Computed values

Task: estimate the GAM result for Si3Ge7 (R3m) (-1% biaxial strain in the (0001) plane).
Answer: volume 23 Å³/atom

Q: What does HSE06 give for SnMoTi<sub>2</sub> (P4/mmm, No. 123)?
A: The volume is 17 Å³/atom.

Q: What does PBEsol+SOC give for ZnHgYLa (F-43m, No. 216)?
A: The volume is 25 Å³/atom.

Q: What does MACE-MPA-0 (machine-learned potential) give for Zn<sub>5</sub>MgTe<sub>6</sub> (P3m1, No. 156)?
A: The volume is 31 Å³/atom.

Q: What does r²SCAN give for TlSrClBr<sub>2</sub> (P2<sub>1</sub>/m, No. 11)?
A: The volume is 35 Å³/atom.

Task: estimate the PET-OMat-S (machine-learned potential) result for 3C-SiC (+1.5% isotropic strain within the (111) plane).
Answer: volume 11 Å³/atom
Measurements on unstrained SiC (F-43m) find a volume of 10.35 Å³/atom (diffraction).

Q: What does PBEsol give for Mg<sub>3</sub>PCl<sub>3</sub> (Pm-3m, No. 221)?
A: The volume is 20 Å³/atom.

Task: estimate the LDA result for KNa3C4N4 (Pm).
Answer: volume 27 Å³/atom